Computed values

compound  space group  system  measured  functional  remark  result
trigonal InGaPAs  P3m1  -  -  PBEsol  -  volume 24 Å³/atom
2H-WSSe  P63mc  sheet, 3 layers  WSSe (alloy, P63/mmc): optical gap 1.77 eV (1 layer, micro-photoluminescence peak)  LDA  -  calculated smallest direct gap 0.659 eV
WMoSi4  C2/m  -  -  optB88-vdW  -  density of states within about 0.2 eV of the Fermi level 0.083 states/eV per atom
rhombohedral Al5N2P2As  R3m  -  -  r2SCAN  -  density of states within about 0.2 eV of the Fermi level 0.050 states/eV per atom
orthorhombic TlTaS3  Pnma  -  volume 22.97 Å³/atom (diffraction)  PBE  -  volume 24 Å³/atom
hexagonal VMoN2  P63/mmc  neutral vacancy on the molybdenum sublattice, 32-atom cell, from the pure elements  -  LDA  -  formation energy 2.9 eV
trigonal SrMg2Sb2  P-3m1  neutral strontium antisite on the magnesium site, 30-atom cell  -  HSE06@PBE  -  calculated widest gap near the Fermi level 1.602 eV; calculated gap between filled and empty levels 1.602 eV
rhombohedral Zr3Ge3N8  R-3m  neutral vacancy on the zirconium sublattice (4-fold site), 28-atom cell, from the pure elements  -  rSCAN  doubtful: it includes the strain energy of another functional's geometry  formation energy 11.4 eV